DFT results

When interstitial F in double perovskite Ba2ScNbO6 [Fm-3m] is calculated with the study of a defect (r2SCAN, against HSE06's band edges), the defect formation energy at mid-gap under the most favorable growth conditions is 2.72 eV and the F_i formation energy (E$_F$ at midgap, elemental F reference) is -0.59 eV.
We ran hybrid DFT (HSE06) on Mn11CrSe12 [C2/m] and found that its formation energy is -1.0 eV atom⁻¹.
When monoclinic hafnium(IV) nitride (Hf$_3$N$_4$) [No. 12] is calculated with DFT (r2SCAN), the formation energy is -1.9 eV atom⁻¹.
We ran hybrid DFT (HSE06) on monoclinic GaZnMgS$_3$Cl [No. 11] and found that its magnetic moment is 0.0 μ_B/atom.
When thortveitite-type In2Ge2O7 [C2/m] is calculated with DFT (r2SCAN), the mean atomic volume is 13 Å^3/atom. In experiments on it, the volume is 12.73 Å³/atom (300 K, diffraction).
We ran rev-vdW-DF2 on the (001) surface of Ta6NbPdSe [P4/nmm] and found that its electron work function is 4.1 eV.
When cubic Al$_{12}$Ga$_4$SiAs$_{15}$ [No. 217] is calculated with DFT (r2SCAN), the compression modulus is 74 GPa.
When an Ag interstitial in h-magnesium oxide [No. 194] is calculated with r2SCAN, against HSE06's band edges, the E$_C$ − E$_D$ is 0.71 eV and the deepest defect energy level (above the VBM or below the CBM, whichever is closer) is 0.71 eV.
We ran hybrid DFT (HSE06) on tetragonal Sn$_3$In$_8$Zn$_4$MoP$_{16}$ [No. 115] and found that its computed VBM–CBM gap is 1.1 eV.
We ran r2SCAN+rVV10 on the (0001) face of trigonal boron monoselenide (BSe) [No. 164] and found that its depth of the valence band maximum below the vacuum level in semilocal DFT is 4.80 eV and its E$_{vac}$ − E$_{CBM}$ (semilocal DFT) is 2.91 eV.
When CaLaPd6 [P4/mmm] is calculated with DFT (r2SCAN), the mean atomic volume is 18 Å^3/atom.
We ran r2SCAN+rVV10 on MgAl2Te4 [R-3m] and found that its shear modulus is 17 GPa and its elastic modulus is 42 GPa.
We ran r2SCAN+rVV10 on monoclinic W$_5$Li$_2$S$_{12}$ [No. 3] and found that its ρ is 5.25 g/cc, its signed distance to the hull of all other phases (positive above) is 67 meV/atom and its crystal binding energy relative to isolated atoms is 5.22 eV atom⁻¹.
When interstitial H in NiP2 [Pnnm] is calculated with OFR2, the net spin moment change of the simulation cell after inserting one hydrogen atom is 0.00 Bohr magnetons.
We ran DFT (r2SCAN) on monoclinic TaYPb$_2$O$_6$ [No. 15] and found that its mean atomic volume is 15 Å^3/atom.
When Zr25Pd3Ge12 [P63/mcm] is calculated with DFT (r2SCAN), the shear modulus is 58 GPa and the elastic modulus is 150 GPa.